Calculated properties

rutile SnO2 / r2SCAN / V/N: 12.1 Å³/atom [experiment: volume 11.92 Å³/atom (diffraction)]